{"compound": "β-GaSe", "observed": "band gap = 2.0 eV", "method": "HSE06@PBE", "calculated energy gap [eV]": 1.7}
{"compound": "Pt₂S₂Se₃SnTe", "system": "two-dimensional (2D) nanosheet", "method": "HSE06", "remark": "doubtful: it includes the strain energy of another functional's geometry", "enthalpy of mixing from the two-dimensional end members SnPt₂S₂Se₄ and SnPt₂S₂Te₄ of the same structure type [meV per atom]": 5.819}